{"formula": "CdI2-type HfSe2", "case": "at 2 GPa", "xc": "B3LYP", "computed minimum direct band gap [eV]": 2.558, "measured": "HfSe2 (1T, P-3m1) at ambient pressure: smallest direct gap = 2.02 eV (reflectivity)"}
{"formula": "strontium aluminum germanide (SrAlGe)", "sg": "P-6m2, No. 187", "xc": "BLYP", "remark": "doubtful: it includes the strain energy of another functional's geometry", "formation energy from the elements [eV per atom]": -0.52}
{"formula": "Fe", "sg": "I4/mmm, No. 139", "case": "-1.5% equibiaxial strain in (001)", "xc": "PBEsol", "mean atomic volume [Å³ per atom]": 10.0, "measured": "unstrained Fe (Im-3m): volume = 11.78 Å³/atom (298 K, diffraction)"}
{"formula": "Ni2GeSi", "sg": "P21, No. 4", "xc": "PBE", "computed VBM–CBM gap [eV]": 0.00}
{"formula": "sodium lithium telluride (NaLiTe2)", "sg": "P63/mmc, No. 194", "xc": "PBEsol", "formation energy from the elements [eV per atom]": -0.65}
{"formula": "silver lead tin selenide (Ag2PbSnSe4)", "sg": "I-4, No. 82", "xc": "PBE+D3(BJ)", "remark": "without LO-TO splitting", "highest optical phonon frequency at Γ [cm^-1]": 210}
{"formula": "hafnium tungsten molybdenum nitride (HfWMo2N4)", "sg": "C2/m, No. 12", "case": "+3% equibiaxial strain in (001)", "xc": "SevenNet-l3i5 (machine-learned potential)", "mean atomic volume [Å³ per atom]": 11.1}
{"formula": "hafnium zirconium titanium oxide (HfZrTi2O8)", "sg": "Pmm2, No. 25", "xc": "LDA", "remark": "doubtful: it includes the strain energy of another functional's geometry", "formation energy from the elements [eV per atom]": -3.54}
{"formula": "Co3Pt2Ni3", "sg": "P4mm", "xc": "PBE", "computed VBM–CBM gap [eV]": 0.00}
{"formula": "rutile GeO2", "sg": "P42/mnm, No. 136", "case": "at 10 GPa", "xc": "rigid-ion Morse (force field)", "mean atomic volume [Å³ per atom]": 9.1, "measured": "GeO2 (P42/mnm) at ambient pressure: volume = 9.23 Å³/atom (diffraction)"}
{"formula": "intermetallic Cu2Cd", "sg": "P63/mmc, No. 194", "case": "+2% axial strain in the [11-20] direction", "xc": "PET-OMat-S (machine-learned potential)", "ΔE vs. the undeformed cell [meV/atom]": 1.330, "applied uniaxial stress (σ > 0 for tension) [GPa]": 1.415}
{"formula": "HgZnSSe", "sg": "P3m1, No. 156", "xc": "r2SCAN", "orientationally averaged effective hole mass (harmonic average) [m₀]": 0.203}